Calculated properties

DFT (PBEsol) predicts that AuCu3-type Sn3Y has a calculated band-gap energy of 0.00 eV. LAK predicts that Ba2NbZrO6 (barium niobium zirconium oxide) (space group P4/mmm) has a near-Fermi-level density of states (DOS, window half-width ≈ 0.2 eV) of 0.250 states/eV per atom. As measured, Ag2O (Pn-3m) has a volume of 17.50 Å³/atom (diffraction). PET-OMAD-S+D3(BJ) (machine-learned potential) predicts that cubic Ag2O (space group Pn-3m) has an average volume per atom of 16.9 Å3/atom. DFT (PBE) gives the Zn-Ga compound Zn3Ga (space group Immm) (+2% biaxial (001) strain at constant perpendicular cell length) (remark: doubtful) a strain energy of 5.217 meV atom⁻¹. PET-OMAD-S (machine-learned potential) gives Ag2Ge2O3 (space group R-3m) (under 4.5 GPa) an average volume per atom of 13.5 Å3/atom. B3LYP predicts that Ga2AlAs3 (gallium aluminum arsenide) (space group P3m1) has a calculated band-gap energy of 1.89 eV. Experimentally, SiO2 (amorphous) has an electron mass of 0.5 m_e (film, tunnelling effective mass, thermally grown thin oxide, Fowler-Nordheim tunnelling). DFT (PBEsol) gives alpha-cristobalite SiO2 (space group P41212) (at 1.5 GPa) a conduction-band effective mass of 0.51 m0. DFT (r2SCAN) gives Ta4WC5 (tantalum tungsten carbide) (space group R-3m) a near-Fermi-level density of states (DOS, window half-width ≈ 0.2 eV) of 0.331 states/eV per atom. DFT (PBEsol) predicts that AlInN2 (aluminum indium nitride) (space group R3m) ((0001) in-plane biaxial strain of +1%) has an average volume per atom of 13.1 Å3/atom. In experiments on unstrained Rb2PdC2 (P-3m1), the volume is 26.30 Å³/atom (diffraction). AM05 predicts that Rb2PdC2 (rubidium palladium carbide) (space group P-3m1) ((0001) in-plane biaxial strain of +1.5%) has an average volume per atom of 27.3 Å3/atom. DFT (PBE) predicts that Cu2AlGaO4 (copper aluminum gallium oxide) (space group P-3m1) ((10-10) in-plane biaxial strain of -1.6%) has a strain energy of 7.615 meV atom⁻¹ and an average of the two in-plane principal stresses (tension taken as positive) of -6.859 GPa. PBE+U gives KCr4Mn3O12 (space group Im-3) an a-axis lattice constant of 7.474 Å.